Calculated properties

compound  space group  functional  result  measured
Ir3La  R-3m  HSE06+D3  a 5.290 Å; lattice parameter c 26.157 Å  a = 5.32, c = 26.34 Å (rhombohedral PuNi3 type, hexagonal setting, diffraction)
antifluorite Na2S  Fm-3m  AM05  a 6.552 Å  a = 6.53 Å (fluorite, X-ray diffraction)
NiLa  Cmcm  HSE  a 3.796 Å; length of lattice vector b 11.061 Å; lattice parameter c 4.373 Å  a = 3.907, b = 10.81, c = 4.396 Å (on the paper's own axes)
ZrO2  P42/nmc  revPBE+D3  a 3.599 Å; lattice parameter c 5.222 Å  a = 3.592, c = 5.179 Å (diffraction)
Ir2La  Fd-3m  AM05  a 7.622 Å  a = 7.686 Å (diffraction)
Cs2CdGe3Se8  P212121  SCAN  a 7.774 Å; length of lattice vector b 12.996 Å; lattice parameter c 18.002 Å  a = 7.705, b = 12.682, c = 17.821 Å (293 K, diffraction, on the paper's own axes)
cubic Laves phase Mo2Hf  -  r²SCAN+D4  a 7.537 Å  a = 7.555 Å (diffraction)
ε-FeSi  P213  HSE  a 4.502 Å  a = 4.487 Å (single crystal, powder X-ray diffraction)
antiperovskite Fe4N  -  r²SCANh  a 3.801 Å  a = 3.791 Å (γ', near its stability limit)
zinc-blende GaSb  F-43m  vdW-DF3-opt2  a 6.168 Å  a = 6.096 Å (zincblende, 298 K)
AuCu3-type Pt3Y  -  r²SCANh  a 4.087 Å  a = 4.075 Å (ordered Cu3Au type)
filled skutterudite Fe4PrP12  -  rVV10  a 7.909 Å  a = 7.815 Å (X-ray diffraction)